We ran SevenNet-l3i5 (machine-learned potential) on monoclinic Ta3NbO10 in Pm, no. 6 (biaxial ε∥ = -1.2%, (010) plane) and found that its energy relative to the unstrained cell is 7.013 meV/atom and its mean in-plane stress, positive in tension is -6.831 GPa. We ran PBE on HfSnSSe3 in P3m1 and found that its computed smallest direct gap is 1.225 eV. We ran revPBE+D3(BJ) on 1T-SnSe2 in P-3m1 (+1.5% uniaxial strain along [1-100]) (remark: doubtful: the gap is so narrow that the bands may be crossed or inverted) and found that its computed smallest direct gap is 0.452 eV. Experiment gives unstrained SnSe2 (P-3m1) a smallest direct gap of 1.62 eV (optical measurement). When fcc Ir in Fm-3m is calculated with PBEsol, the bulk modulus is 391 GPa. Experimentally, it has a bulk modulus of 363 GPa. We ran r2SCAN on rhombohedral In3GaSbP3 in R3m, no. 160 (biaxial ε∥ = -1.5%, (0001) plane) (remark: without LO-TO splitting) and found that its top optical phonon is 317 cm⁻¹. When hexagonal CoPtCu6 in P-6m2, no. 187 is calculated with r2SCAN+rVV10, the density of states within about 0.2 eV of the Fermi level is 0.481 states/eV per atom, the spin polarisation near the Fermi level is -37.29 % and the largest spin moment on one atom is 1.895 μB. When InAl2AsBi2 in Cm is calculated with PET-MAD-S 1.6 (machine-learned potential), the bulk modulus is 48 GPa. When hexagonal perovskite CsMgCl3 is calculated with LDA, the mean electron mass is 0.34 electron masses. We ran HSE06@PBE on GeSi3C4 in P3m1 and found that its computed band gap is 2.92 eV. When metacinnabar (HgS) (with the lattice vectors of CdS) is calculated with PET-OMat-S (machine-learned potential), the shear modulus (Hill average) is 17.61 GPa, the Young's modulus (Hill average) is 47.99 GPa, the elastic constant C11 is 70.73 GPa, the elastic constant C12 is 51.85 GPa, the elastic constant C44 is 26.70 GPa and the Poisson's ratio (Hill average) is 0.362. In the lab, unstrained HgS (cubic, F-43m) shows a C11 of 81.3 GPa and a C12 of 62.2 GPa. In the lab, unstrained HgS (β, F-43m) shows a C44 of 26.4 GPa (300 K). We ran PBEsol on orthorhombic Y3Sc4AlN8 in Pmmm, no. 47 and found that its lowest optical phonon at the zone centre (negative if imaginary) is -192.8 cm⁻¹. When PbSi2S in Cm (at 4.5 GPa) is calculated with rev-vdW-DF2, the volume is 20.4 Å³ per atom. When HfNb2VO8 in Cmmm is calculated with optB86b-vdW, the spin polarisation near the Fermi level is 61.16 % and the largest spin moment on one atom is 1.755 μB. When hexagonal ScZn2Se3F in P-6m2, no. 187 (under an applied pressure of 4 GPa) is calculated with r2SCAN, the computed smallest direct gap is 1.648 eV. When trigonal Be3ZnS2Se2 in P3m1, no. 156 is calculated with MACE-MPA-0 (machine-learned potential), the elastic constant C44 is 36.18 GPa, the Poisson's ratio (Hill average) is 0.274, the longitudinal speed of sound in a polycrystal is 6.085 km/s, the transverse speed of sound in a polycrystal is 3.393 km/s and the elastic Debye temperature is 432.1 K. We ran PET-OMat-S (machine-learned potential) on orthorhombic KBiHf2O6 in Pmm2, no. 25 (uniaxially strained by +3% along [100]) and found that its energy relative to the unstrained cell is 7.989 meV/atom and its uniaxial stress, positive in tension is 5.795 GPa.